Crystal	Symmetry	Case	Method	Result	observed
In3Cu5O4	C2	-	DFT-r2SCAN	lattice parameter a 6.130 angstrom; unit-cell edge length b 7.356 angstrom; cell parameter along the c axis 8.878 angstrom; ρ_calc 6.066 g/cm^3; mean nearest-neighbour distance 1.949 angstrom; angle β between the conventional lattice vectors a and c 96.69 degrees	-
TaVSe5	I4mm, #107	at 2 GPa	DFT-PBE	density of states N(E) averaged over approximately E_F ± 0.2 eV 0.638 states/eV per atom	-
GeSb2Se2Te2	-	nanosheet	WC	calculated E_g (direct) 0.299 eV	-
Pb2SnS3	P-3m1, #164	-	SevenNet-0 (machine-learned potential)	bulk modulus 50 GPa	-
tantala	Cmmm, #65	-	DFT-HSE06	calculated E_g (direct) 4.227 eV	Ta2O5 (Amm2): band gap 4.0 eV (powder, diffuse reflectance)
Pb3ZrHf2O9	Cmm2, #35	-	DFT-PBE	heat of formation -2.5 eV per atom	-
GeSi3O8	Cmmm, #65	(010) in-plane biaxial strain of +3%	DFT-PBE	longest Ge–neighbour distance in the first coordination sphere 1.920 angstrom; strain perpendicular to the (010) plane -0.790 %	-
HfZrN2	P-6m2, #187	-	PET-MAD-S 1.6 (machine-learned potential)	lowest q = 0 optical phonon frequency ν_opt (minus sign if imaginary) 154.6 cm⁻¹	-